DFT results

tetragonal Sc<sub>4</sub>Mg<sub>3</sub>Zr [P4/mmm] by r2SCAN → 3d-projected local density of states at the Fermi level per eV per scandium atom 1.15, 4d-projected local density of states at the Fermi level per eV per zirconium atom 0.95
orthorhombic Ca<sub>2</sub>AgUS<sub>5</sub> [Cmc2<sub>1</sub>] by r2SCAN → per-atom electron population of the occupied Ag(4d) states 9.8, VBM-referenced center of mass of the occupied Ag 4d partial DOS -3.12 eV, per-atom electron population of the occupied U(6d) states 2.7, per-atom electron population of the occupied U(5f) states 2.8, VBM-referenced center of mass of the occupied U 5f partial DOS -1.05 eV, per-atom electron population of the occupied S(3p) states 4.8
HfZr3 [P63/mmc] by r2SCAN → N(E<sub>F</sub>) with SOC 0.71 per eV per atom, spin-orbit-corrected cohesive energy E<sub>coh</sub> 5.69 eV per atom
orthorhombic Hf<sub>4</sub>RhCu<sub>3</sub> [Pmmm] by r2SCAN → ρλ product along the least favorable axis 31.0 ×10⁻¹⁶ Ω m²
monoclinic TiSn<sub>9</sub>O<sub>20</sub> [C2/m] by r2SCAN → ratio of bulk modulus to shear modulus 2.10, longitudinal wave speed c<sub>L</sub> 7.17 km s⁻¹, v<sub>t</sub> 3.87 km s⁻¹, average elastic wave velocity v<sub>m</sub> 4.32 km s⁻¹, T<sub>Debye</sub> 563 K, theoretical minimum κ<sub>L</sub> 1.6 W/mK
tetragonal ScMgIn<sub>6</sub> [P4/mmm] by r2SCAN → mean atomic volume 23.4 A^3/atom
rhombohedral Hf<sub>2</sub>AlN [R-3m] by r2SCAN → 5d-projected local density of states at the Fermi level per eV per hafnium atom 0.51, 3p-projected local density of states at the Fermi level per eV per aluminum atom 0.16, 2p-projected local density of states at the Fermi level per eV per nitrogen atom 0.065
monoclinic CaBi<sub>4</sub> [C2/c] by r²SCAN+rVV10 → mean Bader basin volume V<sub>Bader</sub> of Ca 16.0 Å3, mean Bader basin volume V<sub>Bader</sub> of Bi 35.8 Å3
hexagonal Sc<sub>2</sub>IrAl<sub>3</sub> [P6<sub>3</sub>/mmc] by r2SCAN → 3d-projected local density of states at the Fermi level per eV per scandium atom 0.42, 5d-projected local density of states at the Fermi level per eV per iridium atom 0.16, 3p-projected local density of states at the Fermi level per eV per aluminum atom 0.091
tetragonal MnPt<sub>2</sub>Cu [P4/mmm] by r2SCAN → imaginary part of the interband dielectric function at 3 eV 16, imaginary part of the interband dielectric function at 5 eV 5.7
tetragonal SrAu<sub>6</sub>Sn<sub>2</sub> [P4/mmm] by r2SCAN → L* value 84, CIELAB red-green coordinate a* -5, CIELAB b* -1, chroma C* 5
Ti2FeNiPt2Ga2 [P-4m2] by r2SCAN → first-neighbor distance r(Fe–Ga) 2.63 angstrom, first-neighbor distance r(Ni–Ga) 2.63 angstrom, first-neighbor distance r(Pt–Ga) 2.63 angstrom, first-neighbor distance r(Ti–Ni) 2.63 angstrom, first-neighbor distance r(Ti–Pt) 2.63 angstrom
orthorhombic Sc<sub>3</sub>SiC<sub>3</sub> [Cmcm] by r2SCAN → imaginary part of the interband dielectric function at 3 eV 7.9, imaginary part of the interband dielectric function at 5 eV 7.9
BaCuCrS3 [Cmcm] by r2SCAN → net magnetization 0.29 T
tetragonal Cs<sub>2</sub>GaF<sub>5</sub> [P4/mmm] by r²SCAN shifted to the HSE06 gap → refractive index n (λ → ∞) 1.44, high-frequency dielectric constant ε<sub>∞</sub> 2.08, optical constant n at 589 nm 1.45, long-wavelength Δn 0.004, double refraction for 589 nm light 0.005, V-number 89
chalcopyrite magnesium silicon nitride by r2SCAN → bulk modulus B<sub>0</sub> 188 GPa [measured: MgSiN2 (Pna21): bulk modulus = 184 GPa (powder)]
orthorhombic CrFeIr<sub>2</sub> [Pmmm] by r2SCAN → N(E<sub>F</sub>) with SOC 0.47 per eV per atom, spin-orbit-corrected cohesive energy E<sub>coh</sub> 5.45 eV per atom
triclinic Co<sub>2</sub>CrV<sub>3</sub>(PO<sub>4</sub>)<sub>6</sub> [P1] by r²SCAN+U → calculated energy gap 0.31 eV
orthorhombic CeMgN<sub>2</sub> [Pnma] by r2SCAN → E<sub>form</sub> -1.32 eV per atom
orthorhombic TiTa<sub>2</sub>Rh<sub>3</sub> [Cmmm] by r2SCAN → first-neighbor distance r(Ti–Rh) 2.65 angstrom, first-neighbor distance r(Ta–Rh) 2.68 angstrom
LiCa2NpN4 [I4/mmm] by r2SCAN → EFG V<sub>zz</sub> (Li) 0.36 ×10²¹ V/m², Li quadrupolar asymmetry parameter η<sub>Q</sub> 0.00, absolute value of eQV_zz/h at the lithium nucleus 0.352 MHz, Li NQR frequency ν<sub>NQR</sub> (highest line) 0.176 MHz, EFG V<sub>zz</sub> (Ca) 0.025 ×10²¹ V/m², Ca quadrupolar asymmetry parameter η<sub>Q</sub> 0.00
monoclinic NaCa<sub>2</sub>PuO<sub>6</sub> [P2<sub>1</sub>/c] by r²SCAN+U → first-neighbor distance r(Pu–O) 1.98 angstrom, first-neighbor distance r(Na–O) 2.27 angstrom, first-neighbor distance r(Ca–O) 2.33 angstrom
tetragonal K<sub>5</sub>NpO<sub>4</sub>(O<sub>2</sub>)<sub>2</sub> [I-4] by r²SCAN shifted to the HSE06 gap → threshold energy for direct absorption of 1 per micrometer 2.77 eV, calculated absorption onset relative to the band gap 0.01 eV, threshold energy for direct absorption of 10 per micrometer 2.77 eV, linear absorption coefficient (direct transitions, 589 nm) 0.00 per μm, ideal solar cell efficiency for a 0.5 μm thick absorber with direct absorption only 5.2 %
triclinic C<sub>28</sub>H<sub>36</sub>S<sub>2</sub> [P-1] by r²SCAN+rVV10 → average C Bader charge -0.02 e, average H Bader charge 0.01 e, average S Bader charge 0.19 e